Task: estimate the DFT-PBE result for Fe8Pt4Sn4Si (I4/m).
Answer: a-axis length 9.690 Å and c 5.555 Å

Task: estimate the PBE+D3(BJ) result for MoReS4 (P-3m1).
Answer: a-axis length 3.142 Å, c 23.90 Å, density 6.672 g/cm3, average nearest-neighbor distance ⟨dNN⟩ 2.396 Å, minimum distance from S to its nearest neighbors 2.383 Å and maximum distance from S to its first-shell neighbors 2.415 Å

Q: What does DFT-PBE give for ScGeSbTe4 (I-4m2) (+0.75% biaxial strain in the (001) plane)?
A: The a-axis length is 6.079 Å, the c is 11.90 Å, the density is 5.660 g/cm3, the average nearest-neighbor distance ⟨dNN⟩ is 2.977 Å, the minimum distance from Sc to its nearest neighbors is 2.899 Å and the maximum distance from Sc to its first-shell neighbors is 3.040 Å.

Task: estimate the DFT-PBE result for Be2Cr2Co (Pnnm).
Answer: a-axis length 7.677 Å, b lattice parameter 10.49 Å and c 2.452 Å

Q: What does DFT-r2SCAN give for TiNbSi4 (Pmma)?
A: The a-axis length is 3.573 Å, the b lattice parameter is 3.531 Å, the c is 13.83 Å, the density is 4.816 g/cm3, the average nearest-neighbor distance ⟨dNN⟩ is 2.502 Å and the minimum distance from Si to its nearest neighbors is 2.383 Å.

Q: What does DFT-PBEsol give for Y6ScAlN8 (C2/m) (+0.5% biaxial strain in the (001) plane)?
A: The a-axis length is 21.95 Å, the b lattice parameter is 3.357 Å, the c is 5.798 Å, the density is 5.604 g/cm3, the average nearest-neighbor distance ⟨dNN⟩ is 2.345 Å and the minimum distance from N to its nearest neighbors is 2.242 Å.

Task: estimate the DFT-r2SCAN result for CoPd3Ni2Si3 (I-4m2) (at 3 GPa).
Answer: a-axis length 3.904 Å, c 16.50 Å, density 7.656 g/cm3, average nearest-neighbor distance ⟨dNN⟩ 2.381 Å, minimum distance from Si to its nearest neighbors 2.376 Å and maximum distance from Si to its first-shell neighbors 2.394 Å

Task: estimate the DFT-r2SCAN result for Cu6SbAsSe8 (Amm2) (-0.75% biaxial strain in the (001) plane).
Answer: a-axis length 7.871 Å, b lattice parameter 7.883 Å, c 11.30 Å, density 5.728 g/cm3, average nearest-neighbor distance ⟨dNN⟩ 2.404 Å and minimum distance from As to its nearest neighbors 2.474 Å

Q: What does DFT-PBEsol give for HfTi3Se5O3 (Pmm2) (at 3 GPa)?
A: The a-axis length is 3.242 Å, the b lattice parameter is 8.719 Å, the c is 7.670 Å, the density is 5.860 g/cm3, the average nearest-neighbor distance ⟨dNN⟩ is 2.135 Å and the minimum distance from Hf to its nearest neighbors is 2.009 Å.

Task: estimate the DFT-PBE result for rock-salt TiC (Fm-3m).
Answer: a-axis length 4.332 Å, density 4.891 g/cm3 and average nearest-neighbor distance ⟨dNN⟩ 2.166 Å
Measurements on it find a = 4.32 Å and a density of 4.92 g/cm³ (cubic, theoretical).

Task: estimate the r2SCAN+D3(BJ) result for Sn2S3Se (Cm).
Answer: a-axis length 24.98 Å, b lattice parameter 3.702 Å, c 6.404 Å, density 4.787 g/cm3, average nearest-neighbor distance ⟨dNN⟩ 2.593 Å and β angle of the conventional unit cell 104.8 degrees

Task: estimate the DFT-PBEsol result for chromium tetraboride (Immm) (+2% biaxial strain in the (010) plane).
Answer: a-axis length 2.887 Å, b lattice parameter 4.684 Å, c 5.576 Å, density 4.195 g/cm3, average nearest-neighbor distance ⟨dNN⟩ 1.831 Å and minimum distance from B to its nearest neighbors 1.759 Å
Experiment gives CrB4 (Immm) a = 2.866, b = 4.744, c = 5.477 Å (diffraction, on the paper's own axes). Experiment gives unstrained CrB4 (Pnnm) a density of 4.25 g/cm³ (theoretical density).

Q: What does DFT-PBE give for Pt3NiSi4 (Pm) (-2% biaxial strain in the (010) plane)?
A: The a-axis length is 5.390 Å, the b lattice parameter is 3.647 Å, the c is 5.829 Å, the density is 10.96 g/cm3, the average nearest-neighbor distance ⟨dNN⟩ is 2.379 Å and the minimum distance from Pt to its nearest neighbors is 2.350 Å.

Task: estimate the PBE+U result for MnGa2As3O12 (C2).
Answer: a-axis length 8.997 Å, b lattice parameter 5.097 Å, c 11.86 Å and β angle of the conventional unit cell 90.10 degrees

Q: What does PBE+U give for Na3NiF6 (P21/c)?
A: The a-axis length is 5.525 Å, the b lattice parameter is 5.761 Å, the c is 9.672 Å and the β angle of the conventional unit cell is 124.5 degrees.
Measurements on it find a = 5.44, b = 5.67 Å (diffraction, on the paper's own axes).

Q: What does DFT-PBE give for alpha-TeVO4?
A: The a-axis length is 5.122 Å, the b lattice parameter is 5.006 Å, the c is 12.76 Å, the density is 5.139 g/cm3, the average nearest-neighbor distance ⟨dNN⟩ is 1.866 Å and the β angle of the conventional unit cell is 106.6 degrees.
As measured, TeVO4 (P21/c) has a = 4.392, b = 13.515 Å (beta, monoclinic, single crystal, 10 K, single-crystal neutron diffraction, on the paper's own axes).

Q: What does DFT-PBEsol give for PbGe4S5 (I4/mmm)?
A: The a-axis length is 3.885 Å, the c is 27.51 Å, the density is 5.262 g/cm3 and the average nearest-neighbor distance ⟨dNN⟩ is 2.559 Å.

Task: estimate the DFT-PBEsol result for LuYNi4Si4 (C2/m) (+0.75% biaxial strain in the (001) plane).
Answer: a-axis length 10.25 Å, b lattice parameter 3.935 Å, c 7.781 Å, density 7.011 g/cm3, average nearest-neighbor distance ⟨dNN⟩ 2.414 Å and minimum distance from Si to its nearest neighbors 2.256 Å

Q: What does DFT-r2SCAN give for HfTiGe2Si2 (C2) (+0.8% uniaxial strain along [001])?
A: The a-axis length is 5.022 Å, the b lattice parameter is 8.604 Å, the c is 5.114 Å, the density is 7.415 g/cm3, the average nearest-neighbor distance ⟨dNN⟩ is 2.633 Å and the minimum distance from Ti to its nearest neighbors is 2.649 Å.

Q: What does DFT-PBE give for In3GaAs2Sb2 (P-4m2) (+0.75% biaxial strain in the (001) plane)?
A: The a-axis length is 4.498 Å, the c is 12.52 Å, the density is 5.297 g/cm3, the average nearest-neighbor distance ⟨dNN⟩ is 2.707 Å, the minimum distance from As to its nearest neighbors is 2.705 Å and the maximum distance from As to its first-shell neighbors is 2.706 Å.

Q: What does DFT-PBE give for cuprite (red copper oxide)?
A: The a-axis length is 4.292 Å, the density is 6.009 g/cm3 and the average nearest-neighbor distance ⟨dNN⟩ is 1.859 Å.
Measurements on it find a = 4.26 Å (cubic) and a density of 6 g/cm³ (293 to 298 K).

Q: What does rVV10 give for PbSnO2 (Cmc21) (at 4.5 GPa)?
A: The a-axis length is 4.789 Å, the b lattice parameter is 5.048 Å, the c is 11.32 Å, the density is 8.686 g/cm3, the average nearest-neighbor distance ⟨dNN⟩ is 2.187 Å and the minimum distance from O to its nearest neighbors is 2.114 Å.

Task: estimate the DFT-PBEsol result for CdZn2S2Te (P3m1).
Answer: a-axis length 4.043 Å, c 20.16 Å, density 5.061 g/cm3, average nearest-neighbor distance ⟨dNN⟩ 2.430 Å, minimum distance from Cd to its nearest neighbors 2.506 Å and maximum distance from Cd to its first-shell neighbors 2.749 Å

Task: estimate the DFT-PBEsol result for InGa2As2Sb (P3m1) (+2.4% uniaxial strain along [1-100]).
Answer: a-axis length 4.269 Å, c 10.36 Å, density 5.428 g/cm3, average nearest-neighbor distance ⟨dNN⟩ 2.544 Å, minimum distance from Ga to its nearest neighbors 2.467 Å and maximum distance from Ga to its first-shell neighbors 2.645 Å